First-principles data

PtLi₂H₆ [Fm3̄m, cubic], uniaxially strained by +1% along [110]
functional: DFT-LDA
volume per atom: 8 Å³/atom

Te₂AsPCl₂ [Cm, monoclinic]
functional: rVV10
volume per atom: 27 Å³/atom

FeNa₂GeS₄ [C2, monoclinic], parallel (FM) spin order
functional: DFT-LDA
volume per atom: 22 Å³/atom

ordered NiGe₀.₄Si₀.₆ [P2/m, monoclinic]
functional: MACE-MPA-0 (machine-learned potential)
volume per atom: 12 Å³/atom

Ag₃CuHf₄Ge₈ [I4̄2m, tetragonal]
functional: PET-OMat-S (machine-learned potential)
volume per atom: 18 Å³/atom

SnAl₅Ru₆ [Cmmm, orthorhombic]
functional: PET-OMat-S (machine-learned potential)
volume per atom: 14 Å³/atom

pyrite-type IrS₂
functional: PET-MAD-S 1.6 (machine-learned potential)
volume per atom: 16 Å³/atom
experiment: IrS2 (Pnma): volume 16.54 Å³/atom (diffraction)

SnGaAgSe₄ [Imma, orthorhombic]
functional: HSE06 hybrid DFT
volume per atom: 24 Å³/atom

RbKPb2Bi2 [P3m1]
functional: HSE06 hybrid DFT
volume per atom: 42 Å³/atom

Co3Ni2 [R-3m]
functional: EAM (force field)
volume per atom: 11 Å³/atom

Sc2AuAl [P4/mmm]
functional: HISS+SOC
volume per atom: 19 Å³/atom

1T-NbS₂, uniaxially strained by -1% along [0001]
functional: GFN1-xTB (tight binding)
remark: doubtful: it relaxed to a cell whose proportions differ from the given one's by over 8%
volume per atom: 15 Å³/atom